Calculated properties

Calculations on Cd3ZnTe4 (P3m1) with GW (G₀W₀@HSE06) yield a calculated energy gap of 1.90 eV.
With HSE06 hybrid DFT, we obtain for LaPdAs (F-43m) a ρ_calc of 7.435 g/cc, a mean NN distance of 2.853 Å, a unit-cell parameter a of 6.589 Å and a mean bond length between the As site and its 4 nearest neighbours of 2.853 Å.
Calculations on wurtzite boron phosphide (uniaxial strain ∥ [11-20]: +3%, transverse dimensions constant) with r2SCAN meta-GGA yield a mean NN distance of 1.964 Å, a min. P–1NN distance of 1.964 Å and a d_max from P to its first coordination shell of 1.990 Å.
Calculations on orthorhombic lanthanum gallate (Pnma) with BEEF-vdW yield an atomic volume of 12.3 Å³ per atom. In experiments on LaGaO3 (Pnma), the volume is 11.74 Å³/atom (diffraction).